Calculated properties

Calculations on an In dopant on a Pd site (9-fold site) in MgCePd in P6̄2m (1 in 9) with SevenNet-l3i5 (machine-learned potential) yield a substitution energy E_sub of 0.92 eV. With r2SCAN+D3(BJ), we obtain for In₃Ga₅Al₂Sb₁₀ in Pm a calculated E_g of 0.28 eV. Calculations on a Ca dopant on a Li site in NaLiN₂O₆ in R3̄ (1 in 4) with PBE yield a lattice parameter along the a axis of 4.995 Å, a c of 16.66 Å, a doped-site bond distance d_avg, averaged over the 6 nearest neighbours of 2.335 Å and a lattice volume change on a per-atom basis of 4.921 %. Calculations on the SnS(010) surface in Pnma (4.0 Å film) with PBE yield a VBM depth below vacuum of 5.06 eV. When SnS (Pnma) is measured, the ionisation energy is 4.71 eV (single crystal, 300 K, XPS). Calculations on the (10-10) surface of AlInO3 in P63/mmc (5.7 Å film) with PBE yield a calculated E_g of 1.43 eV. Calculations on LiNbO₃ in C2/m with PBE yield an E_form of -2.55 eV per atom. Measurements on LiNbO3 (rhombohedral, R3c) find a formation enthalpy of -1342 kJ/mol (powder, 298 K, oxide melt solution calorimetry with thermochemical cycle). Calculations on a Sr dopant on a Ba site in Ba₂TiNbO₆ in P4/mmm (1 in 6) with PBE yield a D(E) averaged from about 0.4 eV below to about 0.4 eV above E_F of 0.213 states/eV per atom. Calculations on As substituting for Se in a sheet of Mo2S2SeTe (25% As) with PBE yield a vertical height h between the lowest and highest atoms of 3.440 Å, a doped-site bond distance d_avg, averaged over the 3 nearest neighbours of 2.583 Å and a relative change in area per atom of 1.105 %.